Ba2SrTi3O9 (barium strontium titanium oxide) (space group Pm), biaxial ε∥ = -1.6%, (001) plane / rigid-ion Morse (force field) (remark: doubtful) / volume 12 Å³/atom
Mn3OF5 (space group C2/m) / PBE+U / net magnetic moment 1.6 μB/atom
orthorhombic GeS (space group Pnma), +2% biaxial strain in the (100) plane / PBEsol / calculated band gap 1.3 eV; vs measured: unstrained GeS (orthorhombic layered alpha-GeS, Pnma): band gap 1.69 eV (0 K, optical absorption)
IrRh2Co9 intermetallic (space group P-62m), biaxial ε∥ = +2.25%, (0001) plane / MACE-MPA-0 (machine-learned potential) / volume 12 Å³/atom
Mo2N (space group I41/amd), +2% biaxial strain in the (001) plane / WC / density of states within about 0.2 eV of the Fermi level 0.682 states/eV per atom
In2Ga2AsSb3 (space group Pm), biaxial ε∥ = -1%, (100) plane / PET-OMat-S+D3(BJ) (machine-learned potential) / energy relative to the unstrained cell 1.924 meV/atom / mean in-plane stress, positive in tension -1.046 GPa
HfZrSi2O8 (space group Pmm2), at 7.5 GPa / PBEsol / mean electron effective mass 0.39 m_e
Ga3AlAs4 (gallium aluminum arsenide) (space group Pmm2), under uniaxial strain of +3% in the [100] direction / HSE06@PBE / calculated band gap 1.3 eV; vs measured: Ga0.75Al0.25As (alloy, F-43m): band gap 1.81 eV (film, 300 K, direct, reflectivity)
Ni2SnBi intermetallic (space group P-6m2), at 16 GPa / TPSS / density of states within about 0.4 eV of the Fermi level 0.463 states/eV per atom
MnAl intermetallic (space group Pm-3m) / PBE (remark: not the ground state; doubtful) / density of states within about 0.4 eV of the Fermi level 1.728 states/eV per atom
Pt3AlPb2I2 (platinum aluminum lead iodide) (space group Imm2) / LDA / density of states within about 0.2 eV of the Fermi level 0.385 states/eV per atom
Sc3InN4 (scandium indium nitride) (space group Cmmm), under uniaxial strain of -2% in the [001] direction / PBE / longest distance from In to its first shell of neighbours 2.374 Å / mean transverse strain 0.432 %
ilmenite-type MgGeO3 (space group R-3), under uniaxial strain of +1.5% in the [11-20] direction / HSE06@PBE / calculated smallest direct gap 5.989 eV; vs measured: unstrained MgGeO3 (Pbca): optical gap 5.68 eV (polycrystal, 295 K, diffuse reflectance)
Fe2PtPdNi4 intermetallic (space group Amm2), uniaxially strained by -1.5% along [001], zero transverse strain / EAM (force field) / energy relative to the unstrained cell 1.775 meV/atom / uniaxial stress, positive in tension -3.218 GPa
Ti6CN5 (space group P2/m) / PBEsol / calculated band gap 0.0 eV
Ni2PtGeSi2 (space group Pmm2), at 8 GPa / LDA / density of states within about 0.4 eV of the Fermi level 0.259 states/eV per atom
Cu2InAlS4 (copper indium aluminum sulfide) (space group P-3m1) / LDA+U / volume 20 Å³/atom
Hf2ZrRuN4 (hafnium zirconium ruthenium nitride) (space group Pmmm), in the Hf2TiRuN4 lattice / SCAN / density of states within about 0.2 eV of the Fermi level 0.330 states/eV per atom
Sr2ScNbO6 (space group I4/m), +3% uniaxial strain along [100], other dimensions held / WC (remark: doubtful) / hole mass (harmonic mean over directions) 1.961 m_e
L12 NiFe3 (space group Pm-3m), under uniaxial strain of +0.5% in the [001] direction / PBE / density of states within about 0.2 eV of the Fermi level 1.291 states/eV per atom / mean Fermi velocity 2.785 10⁵ m/s / spin polarisation near the Fermi level -4.44 % / largest spin moment on one atom 2.121 μB
Ni3Nb3GeSi2 (space group P-62m), at 12 GPa / PW91 / density of states within about 0.2 eV of the Fermi level 0.780 states/eV per atom
theta-Al2O3, under uniaxial strain of +0.5% in the [010] direction / PBEsol / energy relative to the unstrained cell 0.246 meV/atom / uniaxial stress, positive in tension 1.664 GPa
GaAlO3 (gallium aluminum oxide) (space group R32), biaxial ε∥ = +2%, (0001) plane / PBEsol / volume 9 Å³/atom
HfSiO4 (space group F-43m) / PBEsol / calculated smallest direct gap 4.958 eV